First-principles data

- monoclinic Mg4Al2Te7 (space group C2, No. 5), start: r²SCAN: G0W0@r2SCAN smallest direct quasiparticle gap from G0W0 on top of r2SCAN 3.59 eV, r2SCAN-based G0W0 direct–fundamental gap difference 0.00 eV
- monoclinic Ca2Zr3O8 (space group C2/m, No. 12): HSE06 calculated band gap 5.40 eV
- rhombohedral gallium vanadate (GaVO4) (space group R3c, No. 161): r2SCAN optical dielectric constant 3.39, minimum optical phonon frequency at q = 0 35 1/cm, top of the phonon spectrum at Γ with the LO–TO correction applied 1045 1/cm
- orthorhombic TaNb6Al (space group Pmm2, No. 25): linear response in r2SCAN electron-phonon coupling constant λ 0.68
- hexagonal Nb15Si4N21 (space group P-6m2, No. 187): Meep, on r2SCAN wire-grid PER at 248 nm 44.6 dB, WGP transmission T (λ = 248 nm) 42 %
- hexagonal LiIr2Sn3 (space group P6_3/mmc, No. 194): r2SCAN, with independent particles k_film(193 nm) 2.46, film RI at 193 nm 1.76, thickness needed to block 193 nm light to OD 3 43 nm
- monoclinic Cs2HgCd2Te3S (space group C2, No. 5), NM calculation: r2SCAN calculated band gap 1.79 eV
- orthorhombic GaAs5 (space group Pna2_1, No. 33): mTASK calculated mTASK lowest direct band gap minus fundamental band gap 0.00 eV
- SrTiO3 (space group R-3c): HSE06 calculated minimum vertical gap between the valence and conduction bands 3.41 eV, mass density 5.16 g/cm3, E_compound − E_competing phases -35 meV per atom; vs experiment: SrTiO3 (Pm-3m): density = 5.122 g/cm³ (293 K); SrTiO3 (cubic perovskite, Pm-3m): smallest direct gap = 3.75 eV (Γ-Γ)
- trigonal Mg2VO3 (space group P-3m1, No. 164): r2SCAN bulk elastic modulus 174 GPa
- CrB-type ThPt: anisotropic Eliashberg theory in r2SCAN Tc (anisotropic Eliashberg, r2SCAN) 0.0 K; vs experiment: superconducting temperature = 0.44 K (B_f)
- hexagonal Ti2Be3Si (space group P6_3/mmc, No. 194): r2SCAN formation energy from the elements -0.44 eV/atom
- tetragonal thallium indium disulfide (TlInS2) (space group I4cm, No. 108): HSE06 calculated band gap 1.48 eV; vs experiment: TlInS2 (C2/c): band gap = 2.2 eV (indirect)
- monoclinic CaIn4Se7(11-1) surface (space group C2, No. 5): r2SCAN (remark: perhaps lowered by a distortion) surface energy 0.40 J m⁻²
- tetragonal Tl2Ga4Te9(110) surface (space group P4/m, No. 83): r2SCAN E_vac − E_VBM 4.91 eV
- Ag2CuPO4 (space group P1): r2SCAN+rVV10 mass density 6.24 g/cm3, E_compound − E_competing phases 70 meV per atom, cohesive energy per atom 4.45 eV/atom
- trigonal tungsten disulfide (WS2) (space group P31m, No. 157): r2SCAN+rVV10 bulk elastic modulus 53 GPa; vs experiment: WS2 (P63/mmc): bulk modulus = 61 GPa
- orthorhombic LaTa2O6 (space group Pnma, No. 62): r2SCAN average volume per atom 13.2 Å3/atom
- hexagonal BaNb3S6 (space group P-62m, No. 189): r2SCAN spin polarization of the current (negative for minority spin) 0.00 %, ωp,min over all directions 0.54 eV, maximum directional plasma frequency ωp,max 2.40 eV, ρλ 42.3 10⁻¹⁶ Ω m², ρ0λ along the optimal transport axis 29.1 10⁻¹⁶ Ω m², ρ × λ (worst-case axis) 465.6 10⁻¹⁶ Ω m²
- orthorhombic TaMo (space group Imma, No. 74): r2SCAN average volume per atom 16.7 Å3/atom
- triclinic Nb3O5F4 (space group P1, No. 1): r2SCAN+rVV10 formation energy from the elements -3.12 eV/atom
- monoclinic PbAs2Po4 (space group C2/m, No. 12): r2SCAN+rVV10 modulus of elasticity in shear 18 GPa, Young's modulus E 44 GPa
- argutite (germanium dioxide): B3LYP (remark: without LO-TO splitting) ω_max(Γ) 835 1/cm; vs experiment: highest zone-centre phonon = 873 cm⁻¹ (rutile-type, 300 K, micro-Raman spectroscopy)
- K2NiF6 (space group Fm-3m), temperature: 300: Boltzmann equation in the hybrid HSE06 average fractional linewidth Γ/ω at T = 300 K from the HSE06 phonon BTE 27.10 %